Computed values

Q: What does HISS give for a (100) film of CsCdAs (approximately 9 Å thick, indexed in the ordered unit cell, with P on the outermost As sites)?
A: The IP is 3.2 eV.

Task: estimate the HSE result for Ca substituting for Mg in Ba₂MgAg₂ (P4/mbm, #127) (site fraction 1/6).
Answer: density of electronic states g(E) within roughly 0.4 eV on either side of the Fermi level 0.615 states/eV per atom

Q: What does r²SCAN+D3(BJ) give for P substituting for O (5-fold site) in Mg₆ZrO₈ (Fm3̄m, #225) (site fraction 1/32)?
A: The net spin magnetisation per cell is 1 μ_B and the maximum local spin moment is 0.509 μ_B.

Q: What does r²SCAN+rVV10 give for neutral S on the Se site in MgZn₂S₂Se (Cm, #8) (calculated in a cell of 36 atoms)?
A: The calculated largest Eg near the Fermi energy is 2.720 eV and the calculated highest occupied to lowest unoccupied eigenvalue gap is 2.720 eV.

Task: estimate the MS-B86bl result for SrMoO4 (P21/c) (remark: doubtful: it includes the strain energy of another functional's geometry).
Answer: formation energy per atom -2.4 eV/atom
Experimentally, SrMoO4 (tetragonal, I41/a) has a formation enthalpy of -1559 kJ/mol.

Q: What does r²SCAN+rVV10 give for barite-type KBF₄?
A: The mean atomic volume is 13 Å3/atom.
Experiment gives it a volume of 13.97 Å³/atom (diffraction).

Q: What does r²SCAN+rVV10 give for neutral Al on the Nb site (next to 1 Al, 8 Co and 5 Nb) in NbRuCoAl (P4mm, #99) (calculated in a cell of 48 atoms) (remark: not the ground state)?
A: The density of electronic states g(E) within roughly 0.4 eV on either side of the Fermi level is 0.453 states/eV per atom, the spin polarization near EF is 38.25 %, the net spin magnetisation per cell is 13.18 μ_B and the maximum local spin moment is 1.642 μ_B.

Task: estimate the rMS-RPBEl result for ScIn3GaN5 (R3m).
Answer: conduction-band effective mass 0.10 m_0

Task: estimate the r²SCAN result for the IrRhCoCu(112̄0) surface (P3m1, #156) (4.0 Å thin film).
Answer: total magnetic moment per atom 0.9 Bohr magnetons per atom

Q: What does GGA-PBEsol give for CdZnS2 (Cm)?
A: The calculated largest Eg near the Fermi energy is 1.383 eV and the calculated highest occupied to lowest unoccupied eigenvalue gap is 1.383 eV.

Task: estimate the r²SCAN result for a neutral In-site vacancy in MgRhIn₂ (Cmcm, #63) (calculated in a cell of 24 atoms).
Answer: mean outward relaxation of the nearest neighbours around the defect -0.209 Å and maximum change in position of a host atom 1.501 Å

Task: estimate the DD-r²SCANH result for MgSn₂O₃ (Pmmn, #59).
Answer: calculated largest Eg near the Fermi energy 2.058 eV and calculated highest occupied to lowest unoccupied eigenvalue gap 2.058 eV

Task: estimate the MS-PBEl result for neutral N at an interstitial site in Mg₂TaPd₉ (P4/mmm, #123) (calculated in a cell of 24 atoms).
Answer: density of electronic states g(E) within roughly 0.4 eV on either side of the Fermi level 0.558 states/eV per atom

Task: estimate the HSE result for a neutral O-site vacancy (site 2 of 2) in LiRuO₃ (C2/m, #12) (30-atom supercell, referenced to the pure elements) (remark: doubtful: it includes the strain energy of another functional's geometry).
Answer: energy of formation 1.7 eV

Task: estimate the GGA-PBEsol result for Sr₃Au₂Sn₄ (C2/m, #12).
Answer: bulk modulus B0 50 GPa

Q: What does optPBE-vdW give for Zr substituting for Sc in Sc₂Rh₅B₂Ge (P4/mbm, #127) (site fraction 1/8) (remark: doubtful: it includes the strain energy of another functional's geometry)?
A: The substitution energy E_sub is 0.4 eV.